Relaxed structures from a DFT study of Ru on Si's site in ZrSiO4 (I41/amd)

They can include metastable forms and reference structures, such as a clean host or a free molecule. Learned potentials proposed many of the starting structures, and made any amorphous part.

A periodic cell (O64RuSi15Zr16, net moment 2 μB), relaxed in HSE06 with forces of up to 0.16 eV/Å left:
96
Lattice="6.6226 -6.6226 5.988 6.6226 6.6226 5.988 -6.6226 -6.6226 5.988" pbc="T T T"
O -1.202 -1.6 2.646
O 1.215 -1.615 2.667
Si -0.002 -1.639 3.741
Zr 3.342 1.65 3.79
O 3.314 -2.87 4.168
O 3.331 -0.439 4.168
O -0.003 -2.875 4.799
O -0.036 -0.458 4.857
Zr 0 -4.968 5.24
Si 3.313 -1.655 5.24
O 4.511 -5.004 5.624
O -4.512 -4.932 5.625
O -2.093 -4.965 5.681
O 2.093 -4.971 5.681
O 2.121 1.666 5.747
O 4.55 1.654 5.677
O 2.098 -1.654 6.313
O 4.529 -1.637 6.312
Si -3.329 -4.966 6.739
Si 3.329 -4.97 6.739
Zr -0.006 -1.672 6.723
Zr 6.618 -1.625 6.689
Zr 6.628 4.938 6.691
Si 3.35 1.659 6.777
O 6.731 -6.214 6.902
O 6.51 -3.718 6.899
O 0.002 -6.179 7.142
O -0.001 -3.757 7.143
O 6.621 0.442 7.169
O 6.625 2.869 7.169
O -3.352 -6.184 7.814
O 3.367 -6.17 7.834
O -3.368 -3.766 7.835
O 3.353 -3.753 7.814
O 3.356 0.437 7.842
O 3.365 2.881 7.841
Zr -3.315 -8.276 8.233
Zr 3.323 -8.268 8.235
Si 0 -4.968 8.222
Ru 6.626 -4.963 8.234
Zr 3.315 -1.66 8.235
Si 6.623 1.656 8.246
O -1.218 -8.234 8.625
O 1.227 -8.225 8.627
O -1.226 -1.71 8.628
O 1.218 -1.701 8.626
O 7.825 -1.713 8.634
O 5.407 -1.698 8.654
O -1.213 -4.97 9.299
O 1.214 -4.966 9.299
O 5.411 1.656 9.325
O 7.834 1.654 9.326
O 7.872 -5.084 9.568
O 5.376 -4.863 9.567
Si 0.004 -8.241 9.69
Si -0.004 -1.694 9.691
Si 6.624 -1.674 9.729
Zr 9.918 1.649 9.744
Zr 3.327 1.661 9.746
Zr 3.283 -4.963 9.778
O 3.324 -9.48 10.143
O 9.921 -0.456 10.142
O 3.309 -7.052 10.164
O 3.293 -2.874 10.155
O 9.936 -2.883 10.163
O 3.309 -0.442 10.156
O 0.011 -9.47 10.72
O -0.011 -0.465 10.722
O -0.001 -7.04 10.791
O 0.001 -2.895 10.791
O 6.659 -2.858 10.842
O 6.626 -0.439 10.787
Zr 0 -11.59 11.123
Si 3.308 -8.276 11.228
Zr 0.001 -4.967 11.229
Si 3.309 -1.659 11.228
Si 9.938 -1.66 11.228
Zr 6.622 -4.969 11.333
O 2.073 -4.966 11.665
O 4.503 -4.978 11.735
O 2.084 -8.277 12.292
O 4.512 -8.292 12.314
O 2.094 -1.675 12.3
O 4.525 -1.659 12.3
O 11.161 -1.658 12.293
O 8.734 -1.644 12.313
Zr 6.628 -1.641 12.711
Si 3.273 -4.972 12.765
O 6.622 -6.198 13.172
O 6.624 -3.738 13.172
O 3.257 -6.195 13.828
O 3.267 -3.75 13.83
Zr 3.3 -8.29 14.221
Si 6.623 -4.968 14.222
O 5.393 -4.969 15.272
O 7.853 -4.967 15.272

A periodic cell (O64RuSi15Zr16), relaxed in HSE06:
96
Lattice="6.6226 -6.6226 5.988 6.6226 6.6226 5.988 -6.6226 -6.6226 5.988" pbc="T T T"
O -1.207 -1.619 2.655
O 1.214 -1.62 2.666
Si 0 -1.645 3.741
Zr 3.344 1.655 3.785
O 3.312 -2.869 4.166
O 3.329 -0.439 4.168
O -0.002 -2.875 4.803
O -0.01 -0.45 4.844
Zr 0 -4.968 5.24
Si 3.314 -1.654 5.24
O -4.519 -4.958 5.637
O 4.519 -4.978 5.636
O -2.093 -4.966 5.677
O 2.093 -4.97 5.677
O 2.116 1.655 5.738
O 4.548 1.653 5.68
O 2.098 -1.656 6.314
O 4.529 -1.639 6.312
Si -3.323 -4.968 6.739
Si 3.323 -4.968 6.739
Zr -0.001 -1.672 6.723
Zr 6.623 -1.623 6.695
Zr 6.623 4.934 6.695
Si 3.342 1.655 6.774
O 6.634 -6.244 6.93
O 6.61 -3.691 6.93
O 0 -6.179 7.146
O 0.001 -3.757 7.146
O 6.623 0.443 7.167
O 6.623 2.867 7.167
O -3.347 -6.182 7.814
O 3.349 -6.175 7.825
O -3.349 -3.761 7.825
O 3.348 -3.754 7.814
O 3.348 0.435 7.841
O 3.35 2.877 7.839
Zr -3.319 -8.271 8.234
Zr 3.322 -8.269 8.234
Si 0 -4.968 8.223
Ru 6.623 -4.967 8.234
Zr 3.319 -1.664 8.234
Si 6.623 1.655 8.244
O -1.22 -8.243 8.627
O 1.222 -8.24 8.629
O -1.222 -1.696 8.629
O 1.22 -1.693 8.627
O 7.83 -1.694 8.643
O 5.409 -1.693 8.654
O -1.212 -4.968 9.301
O 1.212 -4.967 9.301
O 5.412 1.654 9.322
O 7.834 1.655 9.322
O 5.347 -4.957 9.538
O 7.899 -4.981 9.538
Si 0 -8.248 9.693
Si 0 -1.688 9.694
Si 6.623 -1.669 9.729
Zr 3.326 1.656 9.745
Zr 9.919 1.654 9.745
Zr 3.279 -4.968 9.773
O 3.319 -9.488 10.148
O 9.927 -0.448 10.148
O 3.301 -7.059 10.16
O 3.294 -2.874 10.155
O 9.945 -2.876 10.16
O 3.311 -0.443 10.154
O 0 -9.475 10.73
O 0 -0.461 10.73
O -0.001 -7.042 10.788
O 0.002 -2.894 10.788
O 6.632 -2.864 10.831
O 6.624 -0.438 10.791
Zr 0 -11.59 11.136
Si 3.31 -8.278 11.228
Zr 0 -4.968 11.228
Si 3.309 -1.659 11.228
Si 9.936 -1.658 11.228
Zr 6.623 -4.968 11.32
O 2.074 -4.966 11.668
O 4.507 -4.968 11.726
O 2.092 -8.268 12.296
O 4.52 -8.286 12.309
O 2.094 -1.674 12.301
O 4.525 -1.657 12.302
O 11.154 -1.667 12.296
O 8.725 -1.649 12.308
Zr 6.624 -1.642 12.711
Si 3.28 -4.968 12.763
O 6.623 -6.195 13.167
O 6.623 -3.74 13.167
O 3.272 -6.19 13.827
O 3.275 -3.748 13.829
Zr 3.301 -8.29 14.222
Si 6.623 -4.968 14.222
O 5.395 -4.968 15.277
O 7.85 -4.967 15.277

A periodic cell (O64RuSi15Zr16, charge -1, net moment 3 μB), relaxed in HSE06:
96
Lattice="6.6226 -6.6226 5.988 6.6226 6.6226 5.988 -6.6226 -6.6226 5.988" pbc="T T T"
O -1.188 -1.591 2.632
O 1.237 -1.636 2.698
Si -0.002 -1.637 3.743
Zr 3.291 1.629 3.799
O 3.33 -2.89 4.19
O 3.368 -0.461 4.157
O -0.009 -2.879 4.798
O -0.11 -0.473 4.871
Zr 0.001 -4.967 5.244
Si 3.309 -1.658 5.242
O 4.495 -5.077 5.614
O -4.494 -4.856 5.613
O -2.087 -4.958 5.686
O 2.088 -4.976 5.686
O 4.545 1.648 5.681
O 2.118 1.692 5.768
O 2.077 -1.636 6.294
O 4.506 -1.599 6.328
Si -3.329 -4.965 6.741
Si 3.33 -4.969 6.741
Zr -0.021 -1.67 6.724
Zr 6.596 -1.677 6.686
Zr 6.649 4.989 6.685
Si 3.353 1.669 6.786
O 6.963 -6.24 6.873
O 6.284 -3.693 6.873
O 0.004 -6.178 7.148
O -0.003 -3.756 7.148
O 6.615 0.438 7.167
O 6.631 2.874 7.167
O -3.331 -6.204 7.786
O 3.331 -3.73 7.786
O 3.378 2.895 7.845
O 3.377 -6.155 7.852
O -3.376 -3.779 7.852
O 3.343 0.45 7.854
Zr -3.307 -8.281 8.238
Zr 3.339 -8.25 8.235
Si 0.001 -4.967 8.235
Ru 6.623 -4.967 8.237
Zr 3.307 -1.652 8.236
Si 6.623 1.656 8.238
O -1.206 -8.248 8.619
O 1.24 -8.212 8.629
O -1.239 -1.721 8.628
O 1.206 -1.686 8.619
O 7.811 -1.72 8.62
O 5.386 -1.675 8.686
O -1.218 -4.975 9.305
O 1.219 -4.958 9.305
O 5.413 1.659 9.325
O 7.833 1.653 9.325
O 7.897 -5.306 9.6
O 5.349 -4.627 9.6
Si 0.014 -8.237 9.688
Si -0.013 -1.697 9.688
Si 6.625 -1.674 9.731
Zr 3.325 1.678 9.75
Zr 3.332 -4.94 9.786
Zr 9.921 1.634 9.751
O 3.342 -9.461 10.132
O 3.255 -2.85 10.145
O 9.904 -0.472 10.132
O 3.325 -7.042 10.173
O 9.921 -2.891 10.174
O 3.293 -0.421 10.178
O 0.036 -9.472 10.705
O -0.036 -0.461 10.705
O -0.007 -7.045 10.792
O 0.008 -2.889 10.792
O 6.632 -0.432 10.786
O 6.733 -2.838 10.86
Zr 0 -11.59 11.165
Si 3.304 -8.27 11.231
Zr 0 -4.967 11.229
Si 3.314 -1.653 11.23
Si 9.942 -1.663 11.23
Zr 6.624 -4.967 11.295
O 2.079 -4.96 11.668
O 4.506 -5.003 11.756
O 2.076 -8.291 12.288
O 4.495 -8.308 12.329
O 2.118 -1.712 12.317
O 4.546 -1.675 12.283
O 8.751 -1.625 12.329
O 11.17 -1.642 12.287
Zr 6.645 -1.641 12.712
Si 3.27 -4.981 12.773
O 6.619 -6.197 13.172
O 6.627 -3.736 13.172
O 3.245 -6.206 13.833
O 3.281 -3.761 13.842
Zr 3.284 -8.306 14.225
Si 6.623 -4.967 14.224
O 5.392 -4.971 15.276
O 7.853 -4.963 15.276

A periodic cell (O64RuSi15Zr16, charge +4), relaxed in DD-RSH-CAM with forces of up to 0.42 eV/Å left:
96
Lattice="6.6226 -6.6226 5.988 6.6226 6.6226 5.988 -6.6226 -6.6226 5.988" pbc="T T T"
O 0.413 0.332 1.233
O -1.209 -1.591 2.629
O 1.186 -1.658 2.656
Si -0.023 -1.631 3.738
Zr 3.413 1.658 3.747
O 3.336 -2.873 4.125
O 3.289 -0.439 4.154
O -0.022 -2.84 4.812
O -0.031 -0.365 4.763
Zr -0.034 -4.967 5.243
Si 3.293 -1.668 5.221
O -4.528 -4.96 5.627
O 2.477 -4.963 5.593
O 4.504 1.657 5.641
O -2.097 -4.968 5.669
O 2.074 1.657 5.652
O 2.08 -1.658 6.299
O 4.51 -1.678 6.301
O 5.081 -4.975 6.418
Si -3.317 -4.963 6.723
Zr -0.016 -1.68 6.737
Zr 6.592 -1.474 6.712
Si 3.29 1.657 6.727
Zr 6.592 4.786 6.713
Si 3.477 -4.967 6.842
O 0.023 -6.163 7.114
O 0.023 -3.771 7.112
O 7.003 -3.638 7.241
O 6.583 0.48 7.158
O 6.582 2.835 7.16
O -3.392 -6.157 7.817
O -3.384 -3.771 7.818
O 3.316 0.45 7.799
O 3.317 2.863 7.8
O 3.253 -6.175 7.886
O 3.271 -3.759 7.89
Ru 6.574 -4.977 8.101
Zr -3.316 -8.279 8.222
Zr 3.275 -8.283 8.237
Si -0.029 -4.966 8.188
Zr 3.276 -1.648 8.236
Si 6.584 1.656 8.258
O -1.223 -8.254 8.642
O 1.181 -8.287 8.648
O -1.223 -1.678 8.641
O 5.411 -1.711 8.617
O 7.809 -1.651 8.643
O 1.182 -1.649 8.648
O 5.264 -5.032 9.105
O -1.239 -4.967 9.259
O 1.115 -4.964 9.322
O 7.737 -4.968 9.318
O 5.398 1.655 9.335
O 7.789 1.654 9.328
Zr 9.836 1.657 9.598
Si -0.024 -8.281 9.724
Si -0.023 -1.652 9.723
Si 6.598 -1.683 9.724
Zr 3.338 1.657 9.687
Zr 3.082 -4.963 9.759
O 3.299 -9.492 10.139
O 9.912 -2.869 10.143
O 3.295 -0.438 10.14
O 9.958 -0.435 10.115
O 3.27 -7.062 10.162
O 3.271 -2.867 10.163
O 6.586 -2.958 10.737
O -0.019 -9.492 10.819
O -0.034 -7.052 10.791
O -0.036 -2.88 10.792
O 6.602 -0.477 10.804
O -0.018 -0.439 10.816
Zr 0.114 -11.589 11.008
Si 3.286 -8.282 11.224
Zr -0.054 -4.966 11.207
Si 3.285 -1.647 11.224
Si 9.916 -1.64 11.21
Zr 6.603 -4.969 11.425
O 2.027 -4.965 11.647
O 4.478 -4.965 11.574
O 2.064 -8.277 12.294
O 4.499 -8.292 12.303
O 2.064 -1.656 12.295
O 8.701 -1.655 12.286
O 4.498 -1.638 12.303
O 11.132 -1.63 12.29
Si 3.281 -4.965 12.671
Zr 6.606 -1.63 12.726
O 6.546 -6.172 13.167
O 6.546 -3.76 13.165
O 3.277 -6.168 13.752
O 3.276 -3.763 13.752
Zr 3.307 -8.275 14.209
Si 6.552 -4.965 14.229
O 7.813 -4.965 15.229
O 5.382 -4.964 15.356

A periodic cell (O64RuSi15Zr16, charge +4), relaxed in DD-RSH-CAM with forces of up to 0.14 eV/Å left:
96
Lattice="6.6226 -6.6226 5.988 6.6226 6.6226 5.988 -6.6226 -6.6226 5.988" pbc="T T T"
O 0.416 0.307 1.227
O 1.19 -1.658 2.648
O -1.208 -1.596 2.628
Si -0.018 -1.632 3.731
Zr 3.398 1.657 3.746
O 3.338 -2.872 4.125
O 3.284 -0.437 4.156
O -0.015 -2.839 4.811
O -0.014 -0.364 4.75
Zr -0.038 -4.968 5.247
Si 3.297 -1.669 5.222
O -4.509 -4.962 5.611
O 2.491 -4.964 5.587
O 4.506 1.657 5.642
O -2.088 -4.968 5.67
O 2.079 1.656 5.668
O 2.085 -1.658 6.302
O 4.515 -1.683 6.299
O 5.076 -4.972 6.439
Si -3.312 -4.965 6.726
Zr -0.012 -1.68 6.734
Zr 6.6 -1.469 6.71
Si 3.296 1.656 6.732
Zr 6.601 4.783 6.712
Si 3.446 -4.967 6.859
O 0.023 -6.163 7.115
O 0.022 -3.772 7.113
O 7.024 -3.608 7.226
O 6.586 0.481 7.16
O 6.585 2.834 7.162
O -3.387 -6.16 7.814
O -3.382 -3.77 7.814
O 3.33 0.451 7.805
O 3.331 2.862 7.805
O 3.242 -6.177 7.892
O 3.255 -3.756 7.895
Ru 6.379 -4.968 8.019
Zr -3.313 -8.274 8.218
Zr 3.278 -8.287 8.241
Si -0.037 -4.966 8.19
Zr 3.279 -1.645 8.241
Si 6.592 1.656 8.258
O -1.221 -8.257 8.642
O 1.183 -8.291 8.648
O -1.221 -1.676 8.642
O 5.413 -1.71 8.616
O 7.813 -1.654 8.635
O 1.183 -1.645 8.648
O 5.213 -5.009 9.189
O -1.247 -4.967 9.261
O 1.108 -4.964 9.323
O 5.408 1.655 9.337
O 7.792 1.655 9.333
O 7.702 -4.964 9.381
Zr 9.838 1.657 9.588
Si -0.022 -8.282 9.723
Si -0.022 -1.651 9.722
Si 6.604 -1.682 9.718
Zr 3.356 1.657 9.691
Zr 3.068 -4.965 9.78
O 3.304 -9.493 10.139
O 9.908 -2.872 10.145
O 3.302 -0.439 10.14
O 9.96 -0.437 10.114
O 3.269 -7.063 10.165
O 3.271 -2.868 10.165
O 6.605 -2.958 10.726
O -0.017 -9.5 10.814
O -0.034 -7.053 10.79
O -0.035 -2.878 10.792
O 6.609 -0.479 10.8
O -0.016 -0.433 10.813
Zr 0.157 -11.589 10.98
Si 3.291 -8.283 11.224
Zr -0.062 -4.966 11.203
Si 3.291 -1.648 11.224
Si 9.919 -1.641 11.21
Zr 6.607 -4.969 11.404
O 4.474 -4.966 11.591
O 2.021 -4.965 11.654
O 2.071 -8.272 12.292
O 4.505 -8.289 12.3
O 2.071 -1.661 12.293
O 8.706 -1.655 12.289
O 4.505 -1.643 12.3
O 11.137 -1.625 12.289
Si 3.277 -4.966 12.679
Zr 6.61 -1.631 12.723
O 6.549 -6.176 13.161
O 6.549 -3.757 13.158
O 3.272 -6.17 13.757
O 3.272 -3.762 13.757
Zr 3.311 -8.281 14.205
Si 6.552 -4.966 14.213
O 7.823 -4.965 15.212
O 5.391 -4.965 15.35

A periodic cell (O64RuSi15Zr16, charge +2, net moment 2 μB), relaxed in DD-RSH-CAM with forces of up to 0.12 eV/Å left:
96
Lattice="6.6226 -6.6226 5.988 6.6226 6.6226 5.988 -6.6226 -6.6226 5.988" pbc="T T T"
O 1.196 -1.607 2.645
O -1.212 -1.717 2.671
Si -0.001 -1.657 3.741
Zr 3.482 1.659 3.782
O 3.312 -2.864 4.152
O 3.34 -0.444 4.176
O 0.011 -2.869 4.816
O 0.011 -0.434 4.809
Si 3.322 -1.659 5.237
Zr 0.007 -4.963 5.256
O -2.377 -4.964 5.607
O 4.492 -4.965 5.605
O 2.155 1.658 5.644
O 2.081 -4.964 5.668
O 4.593 1.659 5.666
O 2.116 -1.668 6.316
O 4.537 -1.64 6.307
Si 3.305 -4.964 6.724
Zr 0.007 -1.662 6.726
Zr 6.627 -1.523 6.714
Si 3.357 1.659 6.711
Zr 6.627 4.84 6.714
Si -3.418 -4.964 6.836
O -0.02 -6.161 7.132
O -0.02 -3.766 7.133
O 6.28 -3.632 7.145
O 6.283 -6.297 7.151
O 6.665 0.472 7.153
O 6.665 2.845 7.152
O 3.355 -6.164 7.808
O 3.354 -3.763 7.807
O 3.355 0.455 7.79
O 3.354 2.862 7.79
O -3.246 -6.176 7.886
O -3.245 -3.752 7.885
Ru 6.793 -4.963 8.083
Zr -3.292 -8.276 8.238
Zr 3.316 -8.268 8.226
Si 0.039 -4.964 8.211
Zr 3.316 -1.659 8.226
Si 6.657 1.659 8.244
O -1.195 -8.281 8.642
O 1.217 -8.257 8.638
O 1.216 -1.668 8.638
O 7.818 -1.702 8.632
O -1.195 -1.646 8.643
O 5.41 -1.59 8.659
O -1.125 -4.964 9.33
O 1.259 -4.964 9.273
O 5.444 1.66 9.31
O 7.842 1.66 9.325
O 5.513 -4.962 9.354
O 7.951 -4.961 9.367
Zr 3.393 1.659 9.621
Si 0.014 -8.276 9.714
Zr 3.31 -4.964 9.72
Si 0.014 -1.65 9.715
Si 6.622 -1.648 9.729
Zr 9.909 1.659 9.699
O 3.261 -9.51 10.143
O 3.33 -7.075 10.142
O 3.329 -2.852 10.142
O 3.261 -0.417 10.143
O 9.934 -0.441 10.139
O 9.963 -2.861 10.165
O 0.006 -9.486 10.792
O 0.024 -7.056 10.79
O 0.024 -2.872 10.79
O 6.633 -2.869 10.799
O 0.006 -0.441 10.793
O 6.634 -0.435 10.803
Zr -0.11 -11.585 11.08
Si 3.311 -8.293 11.217
Zr 0.068 -4.964 11.201
Si 3.311 -1.634 11.217
Si 9.945 -1.646 11.226
Zr 6.655 -4.963 11.303
O 2.136 -4.964 11.623
O 4.554 -4.964 11.643
O 1.655 -11.586 12.309
O 2.1 -8.292 12.3
O 4.524 -8.288 12.292
O 11.16 -1.664 12.295
O 2.101 -1.635 12.3
O 4.523 -1.639 12.292
O 8.738 -1.636 12.304
Si 3.34 -4.964 12.713
Zr 6.63 -1.643 12.714
O 6.685 -6.169 13.147
O 6.685 -3.758 13.148
O 3.312 -6.17 13.789
O 3.312 -3.758 13.789
Zr 3.33 -8.275 14.226
Si 6.681 -4.964 14.215
O 5.432 -4.963 15.243
O 7.857 -4.964 15.349

A periodic cell (O64RuSi15Zr16, charge +1, net moment 1 μB), relaxed in DD-RSH-CAM:
96
Lattice="6.6226 -6.6226 5.988 6.6226 6.6226 5.988 -6.6226 -6.6226 5.988" pbc="T T T"
O -1.198 -1.615 2.652
O 1.207 -1.629 2.666
Si -0.001 -1.641 3.744
Zr 3.402 1.655 3.771
O 3.315 -2.861 4.168
O 3.333 -0.44 4.166
O -0.003 -2.854 4.813
O -0.024 -0.429 4.823
Zr 0 -4.965 5.237
Si 3.315 -1.65 5.24
O -2.102 -4.962 5.666
O 2.103 -4.969 5.666
O 4.524 -4.988 5.654
O -4.523 -4.943 5.654
O 2.117 1.659 5.699
O 4.54 1.657 5.676
O 2.102 -1.645 6.311
O 4.523 -1.637 6.316
Si -3.316 -4.964 6.736
Si 3.317 -4.966 6.736
Zr -0.003 -1.67 6.729
Zr 6.62 -1.58 6.709
Zr 6.626 4.895 6.709
Si 3.328 1.659 6.76
O 6.709 -6.22 7.001
O 6.536 -3.71 7.001
O 0.001 -6.171 7.146
O 0 -3.759 7.146
O 6.622 0.459 7.165
O 6.624 2.856 7.165
O -3.323 -6.173 7.812
O 3.34 -6.163 7.827
O -3.339 -3.767 7.827
O 3.324 -3.758 7.812
O 3.333 0.451 7.831
O 3.337 2.869 7.829
Zr -3.309 -8.277 8.235
Zr 3.314 -8.273 8.234
Si 0 -4.965 8.214
Zr 3.31 -1.653 8.234
Ru 6.624 -4.965 8.25
Si 6.623 1.658 8.251
O -1.205 -8.255 8.637
O 1.211 -8.25 8.64
O -1.211 -1.681 8.64
O 1.206 -1.676 8.637
O 7.821 -1.693 8.64
O 5.416 -1.679 8.654
O -1.195 -4.965 9.303
O 1.196 -4.965 9.303
O 5.418 1.659 9.321
O 7.828 1.657 9.321
O 7.905 -5.06 9.449
O 5.342 -4.871 9.449
Si 0.002 -8.258 9.71
Si -0.001 -1.673 9.71
Si 6.624 -1.667 9.732
Zr 3.327 1.661 9.741
Zr 9.919 1.654 9.742
Zr 3.222 -4.963 9.759
O 3.318 -9.474 10.147
O 9.929 -0.456 10.147
O 3.302 -7.056 10.159
O 3.29 -2.868 10.154
O 9.945 -2.874 10.159
O 3.309 -0.446 10.156
O 0.002 -9.467 10.771
O 0 -7.047 10.794
O 0.001 -2.884 10.794
O 6.648 -2.879 10.81
O -0.002 -0.463 10.771
O 6.626 -0.454 10.801
Zr 0.001 -11.588 11.125
Si 3.308 -8.271 11.228
Zr 0 -4.965 11.232
Si 3.309 -1.657 11.228
Si 9.938 -1.659 11.228
Zr 6.623 -4.965 11.348
O 2.083 -4.965 11.664
O 4.507 -4.967 11.688
O 2.094 -8.269 12.298
O 4.512 -8.278 12.309
O 2.1 -1.67 12.304
O 4.521 -1.663 12.299
O 8.734 -1.652 12.308
O 11.153 -1.661 12.298
Si 3.296 -4.966 12.748
Zr 6.627 -1.638 12.717
O 6.622 -6.175 13.161
O 6.624 -3.756 13.161
O 3.287 -6.177 13.817
O 3.291 -3.759 13.819
Zr 3.309 -8.28 14.222
Si 6.623 -4.965 14.228
O 5.412 -4.966 15.289
O 7.835 -4.964 15.289

A periodic cell (O64RuSi15Zr16, charge -1, net moment 1 μB), relaxed in DD-RSH-CAM:
96
Lattice="6.6226 -6.6226 5.988 6.6226 6.6226 5.988 -6.6226 -6.6226 5.988" pbc="T T T"
O -1.205 -1.608 2.662
O 1.206 -1.608 2.662
Si 0 -1.642 3.739
Zr 3.297 1.656 3.814
O 3.307 -2.856 4.167
O 3.325 -0.445 4.175
O 0 -2.873 4.796
O 0 -0.479 4.862
Zr 0.001 -4.967 5.242
Si 3.314 -1.653 5.242
O -4.487 -4.966 5.623
O 4.488 -4.967 5.623
O -2.093 -4.967 5.689
O 2.094 -4.967 5.689
O 4.546 1.656 5.688
O 2.135 1.656 5.791
O 2.112 -1.661 6.318
O 4.522 -1.642 6.31
Si -3.324 -4.967 6.746
Si 3.325 -4.967 6.746
Zr 0.001 -1.671 6.718
Zr 6.623 -1.67 6.671
Zr 6.623 4.981 6.671
O 6.624 -6.236 6.846
O 6.623 -3.698 6.847
Si 3.364 1.656 6.796
O 0 -6.169 7.144
O 0 -3.765 7.144
O 6.623 0.446 7.173
O 6.623 2.866 7.172
O -3.359 -6.172 7.822
O 3.36 -6.172 7.823
O -3.359 -3.761 7.822
O 3.359 -3.761 7.822
O 3.374 0.439 7.857
O 3.374 2.872 7.857
Zr -3.325 -8.265 8.237
Zr 3.325 -8.265 8.236
Si 0 -4.967 8.231
Ru 6.622 -4.968 8.236
Zr 3.325 -1.669 8.236
Si 6.623 1.656 8.242
O -1.216 -8.216 8.615
O 1.217 -8.216 8.616
O -1.216 -1.718 8.615
O 1.217 -1.718 8.615
O 5.417 -1.704 8.65
O 7.829 -1.704 8.65
O -1.21 -4.967 9.3
O 1.21 -4.967 9.3
O 5.421 1.656 9.329
O 7.825 1.656 9.329
O 5.354 -4.966 9.626
O 7.892 -4.966 9.626
Si 0 -8.226 9.676
Si 0 -1.708 9.676
Si 6.623 -1.669 9.727
Zr 3.326 -4.967 9.801
Zr 3.327 1.656 9.754
Zr 9.919 1.656 9.755
O 3.317 -9.478 10.154
O 3.299 -7.068 10.163
O 3.298 -2.866 10.163
O 9.948 -2.866 10.163
O 3.317 -0.455 10.155
O 9.929 -0.455 10.154
O 0 -9.455 10.682
O 0 -0.479 10.681
O 0.001 -7.044 10.785
O 0 -2.89 10.785
O 6.623 -0.438 10.784
O 6.623 -2.832 10.85
Zr 0 -11.59 11.149
Si 3.309 -8.276 11.231
Zr 0 -4.967 11.23
Si 3.309 -1.658 11.23
Si 9.937 -1.658 11.23
Zr 6.623 -4.967 11.311
O 2.077 -4.967 11.676
O 4.488 -4.967 11.78
O 2.101 -8.265 12.298
O 4.512 -8.283 12.307
O 2.102 -1.669 12.298
O 4.511 -1.65 12.307
O 8.734 -1.65 12.306
O 11.145 -1.669 12.298
Zr 6.623 -1.64 12.706
Si 3.259 -4.967 12.784
O 6.623 -6.194 13.178
O 6.623 -3.74 13.178
O 3.249 -6.183 13.846
O 3.249 -3.751 13.846
Zr 3.298 -8.292 14.225
Si 6.623 -4.967 14.224
O 5.396 -4.967 15.271
O 7.85 -4.967 15.271

A periodic cell (O64RuSi15Zr16, charge -2, net moment 2 μB), relaxed in DD-RSH-CAM:
96
Lattice="6.6226 -6.6226 5.988 6.6226 6.6226 5.988 -6.6226 -6.6226 5.988" pbc="T T T"
O -1.191 -1.604 2.641
O 1.232 -1.632 2.699
Si -0.002 -1.639 3.735
Zr 3.26 1.632 3.825
O 3.326 -2.881 4.189
O 3.368 -0.472 4.158
O -0.009 -2.875 4.791
O -0.09 -0.489 4.867
Zr 0 -4.968 5.24
Si 3.309 -1.659 5.24
O 4.48 -5.057 5.613
O -4.48 -4.879 5.614
O -2.093 -4.959 5.689
O 2.093 -4.977 5.689
O 4.546 1.649 5.694
O 2.135 1.7 5.817
O 2.086 -1.641 6.29
O 4.496 -1.601 6.322
Si -3.329 -4.966 6.746
Si 3.329 -4.97 6.745
Zr -0.017 -1.667 6.714
Zr 6.6 -1.708 6.655
Zr 6.645 5.018 6.655
O 6.896 -6.278 6.806
O 6.347 -3.657 6.805
Si 3.37 1.668 6.804
O 0.003 -6.169 7.14
O -0.003 -3.767 7.14
O 6.614 0.444 7.17
O 6.632 2.866 7.17
O -3.335 -6.2 7.782
O 3.364 -6.159 7.839
O -3.364 -3.777 7.839
O 3.335 -3.736 7.781
O 3.363 0.452 7.866
O 3.397 2.886 7.862
Zr -3.319 -8.272 8.234
Zr 3.342 -8.249 8.234
Si 0 -4.968 8.234
Ru 6.627 -4.964 8.234
Zr 3.319 -1.664 8.234
Si 6.623 1.655 8.234
O -1.203 -8.227 8.601
O 1.231 -8.194 8.606
O -1.231 -1.741 8.606
O 1.203 -1.709 8.601
O 7.814 -1.709 8.629
O 5.391 -1.68 8.687
O -1.211 -4.977 9.298
O 1.211 -4.959 9.298
O 5.422 1.657 9.328
O 7.824 1.652 9.328
Si 0.013 -8.22 9.664
O 7.934 -5.247 9.664
O 5.313 -4.693 9.662
Si -0.013 -1.715 9.664
Si 6.625 -1.674 9.722
Zr 3.364 -4.945 9.813
Zr 9.924 1.638 9.754
Zr 3.321 1.671 9.754
O 3.334 -9.462 10.139
O 3.256 -2.841 10.146
O 9.912 -0.473 10.139
O 3.318 -7.061 10.169
O 9.928 -2.875 10.169
O 3.296 -0.432 10.177
O 0.043 -9.456 10.651
O -0.043 -0.48 10.651
O -0.005 -7.044 10.774
O 0.005 -2.891 10.774
O 6.631 -0.438 10.779
O 6.712 -2.825 10.854
Zr 0 -11.591 11.186
Si 3.306 -8.274 11.228
Zr 0 -4.968 11.228
Si 3.313 -1.654 11.228
Si 9.939 -1.662 11.228
Zr 6.623 -4.969 11.27
O 2.076 -4.962 11.682
O 4.488 -5.012 11.805
O 2.092 -8.285 12.286
O 4.494 -8.302 12.318
O 2.127 -1.712 12.31
O 4.536 -1.672 12.278
O 11.153 -1.651 12.286
O 8.751 -1.634 12.317
Zr 6.639 -1.647 12.702
Si 3.253 -4.981 12.792
O 6.622 -6.194 13.173
O 6.624 -3.742 13.173
O 3.226 -6.199 13.85
O 3.259 -3.765 13.854
Zr 3.281 -8.309 14.222
Si 6.623 -4.968 14.222
O 5.396 -4.97 15.271
O 7.849 -4.966 15.271
